Calculated properties

We ran r²SCAN on Rb2HfBr4I2 (C2/m) and found that its lattice constant a is 13.74 Å, its lattice constant b is 7.717 Å, its lattice constant c is 7.822 Å, its density is 4.461 g/cm³, its mean distance to the nearest neighbour is 2.896 Å and its β of the conventional cell is 124.1 °. When monoclinic In$_{4}$BAs$_{2}$PSb$_{2}$ (Cm) (under biaxial strain of -2.4% in the (001) plane, other dimensions fixed) is calculated with HSE06, the calculated smallest direct gap is 0.574 eV, the energy relative to the unstrained cell is 14.56 meV/atom and the mean in-plane stress, positive in tension is -3.838 GPa. When ZnNi (R-3m) is calculated with GGA-PBEsol, the volume is 12 Å³/atom. In experiments on ZnNi (Pm-3m), the volume is 12.30 Å³/atom (diffraction). When orthorhombic SrCd$_{2}$O$_{3}$ (Cmmm) is calculated with BLYP, the density of states within about 0.2 eV of the Fermi level is 0.135 states/eV per atom. We ran r²SCAN on Y2Ru3Ni (R-3m) and found that its density is 8.791 g/cm³, its mean distance to the nearest neighbour is 2.761 Å, its lattice constant a is 5.212 Å, its lattice constant c is 13.00 Å and its mean distance from the Y site to its 16 nearest neighbours is 3.109 Å. We ran r²SCAN on hexagonal Hf$_{4}$Al$_{3}$ (P6/mmm) and found that its density of states within about 0.2 eV of the Fermi level is 0.358 states/eV per atom. We ran HSE06+D3 on alpha-KrF$_{2}$ (I4/mmm) and found that its lowest optical phonon at the zone centre (negative if imaginary) is 118.5 cm⁻¹. When tetragonal ordered IrGa$_{0.5}$Al$_{0.5}$ (P4/mmm) is calculated with optB88-vdW, the lowest optical phonon at the zone centre (negative if imaginary) is 77.28 cm⁻¹. When trigonal AgInRuH$_{6}$ (P312) is calculated with HSE06, the calculated band gap is 1.7 eV. When monoclinic Ta$_{2}$NbAsP$_{2}$ (Cc) is calculated with r2SCAN+SOC, the calculated band gap is 0.0 eV. When monoclinic K$_{2}$H$_{2}$TeS (Cm) is calculated with GAM, the volume is 27 Å³/atom. When monoclinic BaZnH$_{2}$O$_{2}$At$_{2}$ (Cm) is calculated with PET-MAD-S 1.6+D3(BJ) (machine-learned potential), the volume is 23 Å³/atom. We ran GGA-PBEsol on tetragonal LaRu$_{2}$Si$_{2}$N (I4/mmm) (uniaxial strain ε = +3% along [110]) (remark: without LO-TO splitting) and found that its top optical phonon is 992 cm-1. We ran r²SCAN on rhombohedral ordered Cs$_{2}$S$_{0.5}$Se$_{0.5}$ (R$\bar{3}$m) and found that its calculated smallest direct gap is 2.470 eV. When Rb2LiIrI4Br2 (C2/m) is calculated with PET-OMAD-S (machine-learned potential), the volume is 34 Å³/atom. We ran r²SCAN on Ga3Al2P2Sb3 (R3m) (+2.25% shear strain between [11-20] and [1-100]) and found that its energy relative to the unstrained cell is 1.750 meV/atom and its shear stress is 0.984 GPa.